| compound | symmetry | case | functional | remark | result | observed |
|---|---|---|---|---|---|---|
| MnFe2Pt8 | C2/m | (100) surface, 13.3 Å film | PBEsol | - | surface energy γ 2.3 J m⁻² | - |
| A15 GeNb3 | Pm-3n | Na-for-Ge substitution, substitution level 1/8 | r2SCAN+SOC | - | substitutional energy 4.7 eV | - |
| (0 1 0) HfN2TiZr2 surface | Amm2 | 7.6 Å thick | MACE-MPA-0 (machine-learned potential) | - | surface energy γ 2.0 J m⁻² | - |
| (0 0 1) H2PdRb2 surface | I4/mmm | 19.0 Å thick | r2SCAN+rVV10+SOC | - | electron affinity (EA) 0.5 eV | - |
| Ag2In | Cmcm | (001) surface, 7.2 Å film | PBEsol | - | electron work function 4.4 eV | - |
| Ag2Al2Co | I4mm | In-for-Al substitution (12-fold site), substitution level 1/10 | r2SCAN | - | electronic density of states near the Fermi level (within about 0.4 eV) 0.375 states/eV per atom; spin polarization near E_F -20.23 %; total magnetization of the cell 5.689 Bohr magnetons; largest on-site spin moment 1.289 Bohr magnetons | - |
| (0 1 0) alpha-CNb2 surface | Pnma | 9.2 Å thick | SCAN+rVV10 | - | electron work function 3.4 eV | - |
| (1 0 0) Ga2MoTi2 surface | P4/mbm | 13.5 Å thick | PBEsol | - | surface energy γ 2.4 J m⁻² | - |
| BaNb2O6 | C2/m | neutral Cu interstitial, 27-atom cell | DD-r2SCANH | - | computed largest energy gap near the Fermi level 2.478 eV; computed occupied-unoccupied gap 1.673 eV; total magnetization of the cell 0.999 Bohr magnetons; largest on-site spin moment 0.656 Bohr magnetons | undoped BaNb2O6 (C2221): band gap 3.77 eV (powder, diffuse reflectance) |
| MoPt3Ni3 | P63/m | (0001) surface, 4.3 Å film | vdW-DF2 | - | electron work function 5.5 eV | - |
| Ba2MgBi2 | Cmc21 | (110) surface, 19.2 Å film | HSE06 | - | ⟨d_NN⟩ 3.137 angstrom; film thickness measured between the outermost atomic centers 18.85 angstrom; closest atom–atom distance 2.869 angstrom | - |
| La2NiSn4 | Amm2 | (110) surface, 6.4 Å film | r2SCAN | - | electron work function 3.7 eV | - |
| ClSbSe | P21/m | free-standing 2D crystal, layer count 1 | EV93 | - | m_h* (harmonic average over directions) 0.961 m_0 | - |
| K2HgGeSe4 | I-42m | (100) surface, 11.9 Å film | HISS | - | ionization energy 6.3 eV | - |
| O5Se2Tl2 | P1 | neutral Tl monovacancy (5-fold site), 27-atom cell, chemical potentials of the pure elements | HSE06 | - | E_form 2.6 eV | - |
| C2N2H5Cl | Cmc21 | free-standing 2D crystal, thickness of 2 layers | TASK | - | electron effective mass 3.16 m_0 | - |
| AlF5Ta | C2/m | - | mBEEF | doubtful: the cells may differ in a second way, such as a distortion that only some of them made, so their differences needn't come from the stated change | electronic density of states near the Fermi level (within about 0.4 eV) 0.808 states/eV per atom | - |
| (0 1 0) S2Si surface | Pna21 | 11.6 Å thick | HSE06 | - | computed band gap 3.8 eV | - |
| GaLa2Te | Cmcm | - | r2SCAN | - | electronic density of states near the Fermi level (within about 0.4 eV) 0.707 states/eV per atom | - |
| Br2I6NbTa | C2 | - | r2SCAN+rVV10 | - | electron effective mass 1.49 m_0 | - |
| (1 0 0) Cu6Ni5 surface | C2/m | 12.2 Å thick | WC | doubtful: it includes the strain energy of another functional's geometry | surface energy γ 2.6 J m⁻² | - |
| Ga4Rh5Ta | P4/mmm | - | r2SCAN | - | a-axis lattice constant 2.941 angstrom; c-axis length 16.09 angstrom; crystal density 11.63 g cm⁻³; ⟨d_NN⟩ 2.594 angstrom; closest atom–atom distance 2.568 angstrom | - |
| TiTaNbMo6 | Fmm2 | (100) surface, 9.1 Å film | SevenNet-0 (machine-learned potential) | - | surface energy γ 2.3 J m⁻² | - |
| InGaP2 | Cm | (010) surface, 10.0 Å film | HISS | doubtful: it includes the strain energy of another functional's geometry | surface energy γ 0.8 J m⁻² | - |